{"compound": "La3Al", "space_group": "Pm-3m", "system": "on the lattice of La3Zn", "method": "optB88-vdW", "remark": "doubtful", "density of states within about 0.2 eV of the Fermi energy [states/eV per atom]": 1.259, "Fermi-surface average of vF [10⁵ m/s]": 3.155}
{"compound": "MoN (molybdenum mononitride)", "space_group": "No. 194", "method": "r²SCAN", "density of states within about 0.2 eV of the Fermi energy [states/eV per atom]": 0.368}
{"compound": "FeMn2Sb", "space_group": "No. 216", "method": "r²SCAN", "density of states within about 0.2 eV of the Fermi energy [states/eV per atom]": 0.929, "Fermi-surface average of vF [10⁵ m/s]": 2.973, "electron spin polarization in an energy window around EF [%]": -40.30, "largest atomic spin magnetic moment [μB]": 2.835}
{"compound": "ScBP2", "space_group": "No. 164", "system": "at 5 GPa", "method": "r2SCAN+rVV10", "density of states within about 0.2 eV of the Fermi energy [states/eV per atom]": 0.234}
{"compound": "TaSi3C4", "space_group": "No. 8", "method": "r²SCAN", "density of states within about 0.2 eV of the Fermi energy [states/eV per atom]": 0.278}
{"compound": "ZnMg2", "space_group": "No. 187", "method": "GGA-PBE", "density of states within about 0.2 eV of the Fermi energy [states/eV per atom]": 0.371}
{"compound": "Co6NbTi", "space_group": "No. 123", "system": "+2% uniaxial deformation along [001]", "method": "SCAN", "density of states within about 0.2 eV of the Fermi energy [states/eV per atom]": 0.689}
{"compound": "GaBi", "space_group": "Pm-3m", "method": "GGA-PBEsol", "density of states within about 0.2 eV of the Fermi energy [states/eV per atom]": 0.545}
{"compound": "SnAuLi2", "space_group": "No. 216", "method": "WC", "density of states within about 0.2 eV of the Fermi energy [states/eV per atom]": 0.251, "Fermi-surface average of vF [10⁵ m/s]": 10.55}
{"compound": "ordered Ba0.5Ca0.5CuSe2", "space_group": "No. 123", "method": "GGA-PBEsol", "density of states within about 0.2 eV of the Fermi energy [states/eV per atom]": 0.311}
{"compound": "FePt", "space_group": "No. 166", "system": "+4.5% [0001]/[1-100] shear strain", "method": "DFT-LDA", "density of states within about 0.2 eV of the Fermi energy [states/eV per atom]": 0.852, "Fermi-surface average of vF [10⁵ m/s]": 4.162, "electron spin polarization in an energy window around EF [%]": -32.57, "largest atomic spin magnetic moment [μB]": 2.714, "energy relative to the unstrained structure [meV/atom]": 7.403, "shear stress σs [GPa]": 3.822, "measured": "unstrained FePt (CuAuI type, P4/mmm): ordered moment = 2.8 μB (for Fe, 300 K, ordered, moment parallel to c, neutron diffraction)"}
{"compound": "TiSi (titanium monosilicide)", "space_group": "No. 65", "system": "(001) biaxial strain, ε = +1%", "method": "SCAN", "density of states within about 0.2 eV of the Fermi energy [states/eV per atom]": 0.560, "energy relative to the unstrained structure [meV/atom]": 1.423, "average of the two in-plane principal stresses (tension taken as positive) [GPa]": 1.585}
{"compound": "Ca2Sn (dicalcium stannide)", "space_group": "No. 194", "method": "PBE+SOC", "density of states within about 0.2 eV of the Fermi energy [states/eV per atom]": 0.123}
{"compound": "FeSbTe4", "space_group": "No. 10", "system": "+5.4% [010]/[001] shear strain", "method": "GGA-PBE", "density of states within about 0.2 eV of the Fermi energy [states/eV per atom]": 0.576}
{"compound": "NbMoS4", "space_group": "P-6m2", "system": "-1.5% uniaxial strain along [11-20]", "method": "PBE+D2", "density of states within about 0.2 eV of the Fermi energy [states/eV per atom]": 0.423}
{"compound": "Fe6PtAu", "space_group": "P4/mmm", "system": "+1.5% uniaxial strain along [110]", "method": "AM05", "density of states within about 0.2 eV of the Fermi energy [states/eV per atom]": 1.014, "electron spin polarization in an energy window around EF [%]": -64.64, "largest atomic spin magnetic moment [μB]": 2.625}
{"compound": "PbMnCa", "space_group": "No. 129", "system": "at the lattice parameters of CaMnSn", "method": "LAK", "density of states within about 0.2 eV of the Fermi energy [states/eV per atom]": 0.579, "electron spin polarization in an energy window around EF [%]": -45.66, "largest atomic spin magnetic moment [μB]": 4.065}
{"compound": "Cu2SSe", "space_group": "P4mm", "method": "DFT-LDA", "density of states within about 0.2 eV of the Fermi energy [states/eV per atom]": 0.662, "Fermi-surface average of vF [10⁵ m/s]": 4.453, "VRH shear modulus G [GPa]": 19.36, "Young's modulus (Voigt–Reuss–Hill average) [GPa]": 51.89, "c11 [GPa]": 94.12, "c12 [GPa]": 51.70}
{"compound": "TaNbP2", "space_group": "P3m1", "method": "GGA-PBE", "remark": "doubtful", "density of states within about 0.2 eV of the Fermi energy [states/eV per atom]": 0.421}
{"compound": "Ge3Sn2C3", "space_group": "No. 156", "system": "at 6 GPa", "method": "DFT-LDA", "density of states within about 0.2 eV of the Fermi energy [states/eV per atom]": 0.307}
{"compound": "A15 trivanadium silicide", "space_group": "No. 223", "method": "GGA-PBEsol", "density of states within about 0.2 eV of the Fermi energy [states/eV per atom]": 1.483, "c44 [GPa]": 55.73, "measured": "C44 = 80.9 GPa (300 K)"}
{"compound": "Nb3ZrSi4", "space_group": "No. 25", "method": "r²SCAN", "density of states within about 0.2 eV of the Fermi energy [states/eV per atom]": 0.449}
{"compound": "CeNiSi2", "space_group": "Cmcm", "method": "PBE+rVV10L", "density of states within about 0.2 eV of the Fermi energy [states/eV per atom]": 1.152}
{"compound": "GaRhNb2", "space_group": "No. 47", "method": "WC", "density of states within about 0.2 eV of the Fermi energy [states/eV per atom]": 0.605, "Fermi-surface average of vF [10⁵ m/s]": 4.850}
{"compound": "FeMn", "space_group": "No. 221", "method": "DFT-LDA", "density of states within about 0.2 eV of the Fermi energy [states/eV per atom]": 1.168, "Fermi-surface average of vF [10⁵ m/s]": 3.056, "electron spin polarization in an energy window around EF [%]": 48.57, "largest atomic spin magnetic moment [μB]": 1.649}
{"compound": "Pt5La", "space_group": "No. 191", "system": "under biaxial strain of +3% in the (0001) plane, other dimensions fixed", "method": "GGA-PBE", "remark": "doubtful", "density of states within about 0.2 eV of the Fermi energy [states/eV per atom]": 0.680}
{"compound": "Pd2Pt", "space_group": "No. 164", "system": "at the lattice parameters of PtNi2", "method": "DFT-LDA", "density of states within about 0.2 eV of the Fermi energy [states/eV per atom]": 1.409, "Fermi-surface average of vF [10⁵ m/s]": 4.079}
{"compound": "Cu2CdZnO4", "space_group": "P4/mmm", "method": "r²SCAN", "density of states within about 0.2 eV of the Fermi energy [states/eV per atom]": 0.480}
{"compound": "CdSiSb2", "space_group": "No. 123", "method": "GGA-PBE", "density of states within about 0.2 eV of the Fermi energy [states/eV per atom]": 0.474}
{"compound": "ordered Nb0.5Ta0.5Si0.5Ge0.5", "space_group": "No. 25", "system": "at 10 GPa", "method": "AM05", "density of states within about 0.2 eV of the Fermi energy [states/eV per atom]": 0.353}
{"compound": "Ta4PBr", "space_group": "P4mm", "method": "DFT-LDA", "density of states within about 0.2 eV of the Fermi energy [states/eV per atom]": 0.649}
{"compound": "Cu4PtPdCo2", "space_group": "No. 99", "system": "(001) biaxial strain, ε = -0.75%", "method": "GGA-PBE", "density of states within about 0.2 eV of the Fermi energy [states/eV per atom]": 0.741, "electron spin polarization in an energy window around EF [%]": -50.33, "largest atomic spin magnetic moment [μB]": 1.766, "energy relative to the unstrained structure [meV/atom]": 0.754, "average of the two in-plane principal stresses (tension taken as positive) [GPa]": -1.191}